Crystal, Space group, Case, Functional, Remark, Highest zone-center phonon [cm-1], measured
TiSiO4 (titanium orthosilicate), Pmmm, "(001) biaxial strain, ε = -2%", PBEsol, without LO-TO splitting, 924, -
palladium tin arsenide Pd5SnAs2, Immm, -, PBEsol, without LO-TO splitting, 249, -
CS2 (carbon disulfide), Pnma, under 1 GPa, HSE06+D3, without LO-TO splitting, 1576, CS2 (Cmce) at ambient pressure: highest zone-centre phonon 1530 cm⁻¹ (ATR infrared)
WC (tungsten carbide), Fm-3m, -, r2SCAN, without LO-TO splitting, 380, -
copper tin antimonide CuSn2Sb3, Cm, -, MACE-MPA-0 (machine-learned potential), without LO-TO splitting, 187, -
nickel zinc nitride Ni6Zn2N, P4/mmm, -, SevenNet-0 (machine-learned potential), without LO-TO splitting, 553, -
gold tantalum selenide Au2TaSe, R-3m, -, PBEsol, without LO-TO splitting, 152, -
cesium magnesium cadmium silicide Cs4MgCdSi2, C2/m, -, PET-MAD-S 1.6+D3(BJ) (machine-learned potential), without LO-TO splitting, 388, -
copper gallium telluride Cu3GaTe4, I-42m, -, PET-OMat-S (machine-learned potential), without LO-TO splitting, 184, -
IrSeSO8, Cm, -, MACE-MPA-0+D3(BJ) (machine-learned potential), without LO-TO splitting, 1229, -
C28H22O2S4, P2_1/c, under 0.5 GPa, rVV10, without LO-TO splitting, 3168, -
intermetallic MnRhNiZn, Pmmm, -, LDA, without LO-TO splitting, 293, -